Task: estimate the DFT (r2SCAN) result for cubic IrPt3 (Pm-3m, cubic).
Answer: electronic density of states near the Fermi level (within about 0.2 eV) 1.401 states/eV per atom and Fermi velocity averaged over the Fermi surface 3.959 10⁵ m/s

Q: What does DFT (r2SCAN) give for rhombohedral LiN3 (lithium azide) (R-3m, rhombohedral)?
A: The average volume per atom is 10.8 Å³/atom.

Task: estimate the PET-OMAD-S (machine-learned potential) result for monoclinic Cu2ZrS3 (C2/m, monoclinic).
Answer: average volume per atom 18.1 Å³/atom

Q: What does PET-OMAD-S (machine-learned potential) give for triclinic Ba8SiGeBr8 (P-1, triclinic)?
A: The polycrystalline transverse sound velocity is 1.252 km/s and the Debye temperature from elastic constants is 119.1 K.

Q: What does DFT (LDA) give for a sheet of HfZr3S8 (R-3m) (3 layers)?
A: The electron affinity (EA) is 5.70 eV.

Q: What does HISS give for the (100) surface of AuSnAs (C2) (6.7 Å film)?
A: The calculated electronic band gap is 0.00 eV.

Task: estimate the SG4 result for the (100) surface of Sc2Zn2Al (P4/mbm) (6.7 Å film).
Answer: workfunction 3.20 eV

Q: What does r2SCAN+SOC give for a (110) slab of tetragonal ScBiSe (P4/nmm, tetragonal) (5.4 Å film) (remark: doubtful: it includes the strain energy of another functional's geometry)?
A: The E_surf is 0.40 J/m^2.

Task: estimate the PET-OMAD-S+D3(BJ) (machine-learned potential) result for a neutral H interstitial in Ca3Sb2S4Te2 (C2/m) (33-atom cell, from the pure elements).
Answer: defect formation energy 1.10 eV

Task: estimate the DFT (r2SCAN) result for the (100) surface of ScZrTaO6 (P42nm) (9.6 Å film).
Answer: valence band maximum below the vacuum level 8.01 eV

Q: What does DFT (PBEsol) give for a (001) slab of cubic CuTeSe (P213, cubic) (9.4 Å film)?
A: The mean NN distance is 2.516 Å, the height difference between the highest and lowest nuclei in the film is 8.155 Å and the shortest interatomic distance is 2.453 Å.

Task: estimate the rev-vdW-DF2 result for the Br_Te defect (site 2 of 2) in rhombohedral Pt3Se4Te2 (R3, rhombohedral) (1 in 8).
Answer: substitutional energy 0.37 eV

Task: estimate the DFT (LDA) result for CaAu5Ge2 (Immm) (remark: doubtful: it includes the strain energy of another functional's geometry).
Answer: heat of formation -0.27 eV per atom

Q: What does DFT (PBEsol) give for a (100) slab of tetragonal LaRuPdSi2 (I-4m2, tetragonal) (8.2 Å film)?
A: The E_surf is 1.74 J/m^2.

Q: What does vdW-DF give for HgF2 (Fm-3m)?
A: The average volume per atom is 15.6 Å³/atom.
When HgF2 (Fm-3m) is measured, the volume is 14.17 Å³/atom (diffraction).

Q: What does DFT (r2SCAN) give for Ge substituting for Si (next to 6 Hf, 2 Pd and 1 Si) in Hf3Pd4Si4 (Immm) (12.5% Ge)?
A: The electronic density of states near the Fermi level (within about 0.4 eV) is 0.297 states/eV per atom.

Task: estimate the hybrid DFT (HSE06) result for a (100) slab of tetragonal LaRhNP (P4/nmm, tetragonal) (5.8 Å film) (remark: doubtful: it includes the strain energy of another functional's geometry).
Answer: E_surf 1.46 J/m^2

Task: estimate the DD-r2SCANH result for the Sn_As defect in trigonal BaZrAs2O8 (P-3, trigonal) (1 in 6) (remark: doubtful).
Answer: calculated largest gap near EF 5.138 eV

Q: What does SOGGA give for a (100) film of YbCu2Si2 (about 8 Å thick, with Au for the outermost Cu)?
A: The electronic density of states near the Fermi level (within about 0.2 eV) is 0.425 states/eV per atom.

Task: estimate the DFT (PBEsol) result for the As_S defect (site 3 of 3) in hexagonal La3CuSiS7 (P63, hexagonal) (1 in 28).
Answer: substitutional energy 2.73 eV

Task: estimate the DFT (r2SCAN) result for the P_Cu defect in orthorhombic copper germanium selenide (1 in 10).
Answer: lattice parameter a 4.030 Å, cell length b 11.72 Å, cell parameter along the c axis 5.586 Å, mean dopant-site bond length (CN = 4) 2.515 Å and lattice volume change on a per-atom basis 1.774 %

Task: estimate the hybrid DFT (HSE06) result for the Hf_W defect in tetragonal WGe2 (tungsten digermanide) (I4/mmm, tetragonal) (1 in 9).
Answer: substitutional energy -0.91 eV

Task: estimate the DFT (r2SCAN) result for monoclinic Al6NP4As (Pm, monoclinic).
Answer: lattice parameter a 6.512 Å, cell length b 3.771 Å and cell parameter along the c axis 9.230 Å

Task: estimate the PET-MAD-S 1.6 (machine-learned potential) result for WSiC2 (R3m).
Answer: K0 237 GPa

Task: estimate the MACE-MPA-0 (machine-learned potential) result for MnNi5 (Cmmm).
Answer: minimum optical phonon frequency ω_min at the Γ point (imaginary modes negative) 159.3 cm-1

Q: What does hybrid DFT (HSE06) give for orthorhombic Ag3PTe4 (Pmn21, orthorhombic)?
A: The average volume per atom is 30.6 Å³/atom.

Q: What does DFT (PBEsol) give for a (10-10) slab of hexagonal Zr3FeAl3Si2 (P-62m, hexagonal) (17.1 Å film)?
A: The electronic density of states near the Fermi level (within about 0.2 eV) is 0.571 states/eV per atom.

Q: What does hybrid DFT (HSE06) give for the Sr_La defect in hexagonal LaInO3 (lanthanum indate) (P63/mmc, hexagonal) (1 in 6) (remark: doubtful: the k-mesh, or the interpolation on it, may be too coarse)?
A: The calculated largest gap near EF is 3.368 eV and the calculated energy separation between the highest filled and lowest empty states is 0.109 eV.

Q: What does DFT (PBEsol) give for trigonal AcCuTeO6 (P312, trigonal)?
A: The average electron effective mass is 1.25 m_e.

Q: What does hybrid DFT (HSE06) give for the Sn_P defect (site 1 of 2) in hexagonal CaP (calcium monophosphide) (P-62m, hexagonal) (1 in 18) (remark: doubtful: it includes the strain energy of another functional's geometry)?
A: The substitutional energy is 2.50 eV.

Task: estimate the HSE06+D3 result for a 2D form of rhombohedral CaS2C2O6F6 (R-3, rhombohedral) (2 layers).
Answer: mean NN distance 1.440 Å, height difference Δz between the highest and lowest atoms 18.56 Å and mean layer spacing 10.51 Å

Task: estimate the hybrid DFT (HSE06) result for the C_i^{0} defect in hexagonal AgCu6In (P-6m2, hexagonal) (24-atom cell, from the pure elements) (remark: doubtful: it includes the strain energy of another functional's geometry).
Answer: defect formation energy 3.73 eV